Computed values

When In4SbS8 (F-43m) is calculated with r2SCAN, the spin polarization of the current (negative for minority spin) is 0.00 %, the lowest plasma frequency ωp along any direction is 2.05 eV, the maximum plasma frequency over all directions is 2.05 eV, the resistivity × mean free path (ρλ) is 65.8 10⁻¹⁶ Ω m², the product of bulk resistivity and mean free path along the most favourable axis is 65.8 10⁻¹⁶ Ω m² and the ρ × λ (worst-case axis) is 65.8 10⁻¹⁶ Ω m².

When Ni2FeSbO6 (R3) is calculated with r²SCAN+U, the compression modulus is 199 GPa.

When ZrNb5C4 (C2/m) is calculated with r2SCAN, the clean-limit London penetration depth (r2SCAN, with any spin-orbit correction) is 79 nm, the intrinsic coherence length ξ0 (r²SCAN, SOC-corrected where applicable) is 421 nm, the r2SCAN λ⟨ω²⟩ with spin-orbit correction where applied is 591 meV² and the logarithmic average phonon frequency ω_log is 21.9 meV.

When Hf2ZrC3 (hafnium zirconium carbide) (P-3m1) is calculated with phonons alone in PBEsol, at 300 K, the electron mean free path λ (300 K) is 22.7 nm.

We ran G₀W₀@r²SCAN on In3Te2 (indium telluride) (R-3m) and found that its G0W0/r2SCAN relative band narrowing at EF is -2 %, its occupied quasiparticle bandwidth from one-shot GW on r2SCAN is 7.54 eV and its quasiparticle renormalization factor Z at EF from G₀W₀ on top of r²SCAN is 0.693.

When Sr2DyTaO6 (strontium dysprosium tantalum oxide) (P2_1/c) is calculated with r²SCANh (remark: without LO-TO splitting), the top zone-centre optical mode is 817 cm^-1.

When WSeS (Pnma) (temperature: 300, bands: hse06, carriers: holes, doping: 19) is calculated with perturbation theory (r²SCAN), the high-frequency dielectric constant ε∞ used in the AMSET calculation is 11.1.

We ran r²SCAN+rVV10 on K2CuNbS4 (potassium copper niobium sulfide) (Fddd) and found that its κL along a at 300 K (BTE, r2SCAN) is 1.61 W/(m·K), its phonon thermal conductivity along b at 300 K from r²SCAN Boltzmann transport calculations is 0.62 W/(m·K), its κph ∥ c (300 K, BTE, r2SCAN) is 0.48 W/(m·K), its phonon mean-free-path at a normalised accumulated thermal conductivity of 0.5 at 300 K (Peierls–Boltzmann equation, r²SCAN) is 6.5 nm, its lattice contribution to the thermal conductivity at 300 K (directional average, single isotope per element, r2SCAN + BTE) is 0.91 W/(m·K) and its τ_4ph⁻¹/τ_tot⁻¹ for heat-carrying modes (r2SCAN-BTE, T = 300 K) is 19.1 %.

When the (11-20) facet of Ba2BiNbO6 (barium bismuth niobium oxide) (R-3) is calculated with r²SCAN+rVV10, the ionization potential (IP) is 5.77 eV.

When Ho5CuS4 (holmium copper sulfide) (I4/m) (temperature: 300, mass of: S, mass: 126.0) is calculated with Boltzmann equation in the hybrid HSE06, with S's mass set to 126 (remark: without scattering by electrons; metallic, and in good metals electrons carry most of the heat; the lattice part leaves out scattering by electrons, so may be too high), the orientationally averaged κph at T = 300 K from the BTE with HSE06 force constants and an artificial mass for one element is 13.44 W/(m·K), the lattice thermal conductivity along the most conductive direction at 300 K from the Boltzmann transport equation (HSE06, atomic mass of one element changed) is 16.03 W/(m·K), the lattice thermal conductivity along the least conductive direction at 300 K (BTE, HSE06, atomic mass of one element changed) is 12.15 W/(m·K), the lattice thermal conductivity anisotropy ratio κ_max/κ_min at 300 K (BTE, HSE06, one element's mass changed) is 1.32, the HSE06-BTE mean phonon thermal conductivity κph at 300 K with no isotope disorder and the mass of one element substituted is 13.56 W/(m·K) and the a-axis phonon thermal conductivity κph at T = 300 K from HSE06 Boltzmann transport with one element's mass artificially changed is 12.15 W/(m·K).

When intermetallic Ba2Ag3InSn4 (P-4m2) is calculated with r2SCAN, the formation enthalpy is -0.45 eV/atom.

We ran r2SCAN on LiZnPO4 (Pna2_1) and found that its formation enthalpy is -2.33 eV/atom.

We ran r2SCAN on the (11-20) facet of intermetallic Sc2RuAl3 (P6_3/mmc) and found that its specific surface energy is 1.64 J m⁻².

We ran r²SCAN+rVV10 on Li2P2S6 (C2/m) and found that its mass per unit volume is 2.18 g cm⁻³, its decomposition energy ΔEd (compound minus competing phases) is 16 meV/atom and its cohesive energy of the solid is 3.56 eV/atom.

We ran r2SCAN on Sr2Ga2GeO7 (P2_1) and found that its high-frequency dielectric constant ε∞ (r2SCAN) is 3.09.

When Sr3Sn2O7 (strontium tin oxide) (Cmc2_1) is calculated with HSE06, the calculated energy band gap is 4.12 eV.

When the (11-21) facet of MnFeAs (manganese iron arsenide) (P-62m) is calculated with r2SCAN, the specific surface energy is 0.90 J m⁻².

We ran r²SCAN+D4 on the (041) surface of LaTe5 (Cmcm) and found that its work function φ is 5.41 eV.

When BaIn2Sb4 (barium indium antimonide) (Pnma) is calculated with AMSET without the carriers' screening of phonons (r²SCAN's bands fitted to HSE06's, with spin-orbit coupling), the μh (AMSET, 600 K) is 49 cm2/V·s, the AMSET-calculated p-type power factor maximized over carrier concentration at 600 K is 5.1 μW/(cm K²), the AMSET thermopower at 600 K for 10¹⁹ cm⁻³ hole doping is 249 μV/K, the figure of merit zT at 600 K and optimal hole doping, using an assumed value of κl is 0.25, the hole mobility μh at 600 K along the second-highest-mobility axis (AMSET) is 52 cm2/V·s and the Fröhlich scattering rate for holes in the pristine material at 600 K is 69.1 per ps.

When Mg2TeO5 (Cmcm) is calculated with HSE06, the total magnetic moment per atom is 0.00 Bohr magnetons per atom.

We ran r²SCANh, of the electrons alone, at long wavelengths on SrTeO4 (Pbcn) and found that its optical birefringence is 0.108 and its RI is 1.735.

We ran r²SCAN+U on YFeO3 (yttrium iron oxide) (R-3c) and found that its atomic volume is 11.3 Å^3/atom. As measured, YFeO3 (Pnma) has a volume of 11.19 Å³/atom (diffraction).

When Ti2Sn3O10 (titanium tin oxide) (Cmm2) is calculated with r²SCAN+rVV10, averaged at 300 K, the direction-averaged hole mass is 2.33 m_e.

When CuInSeS (I212121) is calculated with r2SCAN, the mass per unit volume is 5.27 g cm⁻³, the decomposition energy ΔEd (compound minus competing phases) is 5 meV/atom and the cohesive energy of the solid is 3.54 eV/atom.

When Ta2VC3 (tantalum vanadium carbide) (P-3m1) is calculated with r2SCAN, the solar absorptivity of a planar surface is 40 %, the T_vis (daylight, 200 nm thick film) is 0.00 %, the Q_LSP (−ε′/ε″) at 555 nm is 0.00 and the reflectance at 555 nm is 45 %.

When In2Te3 (indium telluride) (Cc) is calculated with HSE06, the calculated smallest direct gap is 1.31 eV. As measured, In2Te3 (F-43m) has a smallest direct gap of 1.14 eV (298 K).

When intermetallic Hf2Ag (I4/mmm) is calculated with Ziman's formula (on r²SCAN's electron-phonon coupling, with PBEsol's spin-orbit correction), the (1/ρ)(dρ/dT) of the phonon-limited resistivity at 300 K in r2SCAN with any SOC correction is 0.347 % per K.

When YBiO4 (P4/nbm) is calculated with r2SCAN, the formation enthalpy is -2.21 eV/atom.

When Zr6CN5 (C2/m) is calculated with r2SCAN, the mass per unit volume is 7.12 g cm⁻³, the decomposition energy ΔEd (compound minus competing phases) is 1 meV/atom, the cohesive energy of the solid is 7.29 eV/atom and the DOS at the Fermi level is 0.27 per eV per atom.

We ran r²SCAN+rVV10 on the (11-20) facet of ordered Ba1.5Sr1.5AsN (P6_3/mmc) and found that its specific surface energy is 0.68 J m⁻².

We ran a thermal average over PBEsol's bands (fitted to HSE06's) on ordered CuIn0.5Al0.5O2 (P-3m1) and found that its hole conductivity effective mass (HSE06 bands) is 2.715 m_e.

We ran r2SCAN on Ga2SiO5 (P-1) and found that its total magnetic moment per atom is 0.00 Bohr magnetons per atom.